First-principles data

CdSe in Fm-3m by PET-OMAD-S (machine-learned potential) => longitudinal sound speed in the polycrystalline material 3.868 km s⁻¹, shear sound speed (polycrystalline) 2.064 km s⁻¹, Debye temperature derived from elastic moduli 243.8 K; vs expt.: CdSe (P63mc): longitudinal speed of sound 3.57 km/s (single crystal, low temperature, resonant Brillouin scattering), transverse speed of sound 1.622 km/s (polycrystal, 295 K, ultrasonic pulse-echo), Debye temperature 181 K
zinc-blende boron nitride by GFN1-xTB (tight binding) => longitudinal sound speed in the polycrystalline material 15.76 km s⁻¹, shear sound speed (polycrystalline) 10.13 km s⁻¹, Debye temperature derived from elastic moduli 1835 K; vs expt.: longitudinal speed of sound 16420 m/s (zincblende, orientational average, from measured elastic moduli), transverse speed of sound 11200 m/s (zinc blende, orientational average, inelastic X-ray scattering), Debye temperature 1700 K (zincblende)
AlN in F-43m by PET-OMat-S (machine-learned potential) => longitudinal sound speed in the polycrystalline material 10.57 km s⁻¹, shear sound speed (polycrystalline) 6.265 km s⁻¹, Debye temperature derived from elastic moduli 938.6 K; vs expt.: AlN (P63mc): longitudinal speed of sound 10.4 km/s, transverse speed of sound 6.4 km/s (from the single-crystal elastic constants), Debye temperature 970 K (300 K)
cubic boron monoarsenide by PBEsol => longitudinal sound speed in the polycrystalline material 7.731 km s⁻¹, shear sound speed (polycrystalline) 4.954 km s⁻¹, Debye temperature derived from elastic moduli 677.8 K; vs expt.: Debye temperature 800 K (zincblende)